Computed values

r2SCAN meta-GGA run on Ca2YbBe3Si3 [P-6m2] finished: formation energy from the elements = -0.4 eV per atom
DFT (PBE) run on La2Ir3PtSi4 [P-4m2, #115] finished: formation energy from the elements = -1.0 eV per atom
r2SCAN meta-GGA run on Ba7Mn16P16 [P4/mmm] finished: formation energy from the elements = -1.0 eV per atom
r2SCAN meta-GGA run on LaCoO3 [Imma], no spin finished: formation energy from the elements = -2.5 eV per atom; vs experiment: LaCoO3 (R-3c): formation enthalpy -1232 kJ/mol (powder, 298.15 K, acid solution calorimetry)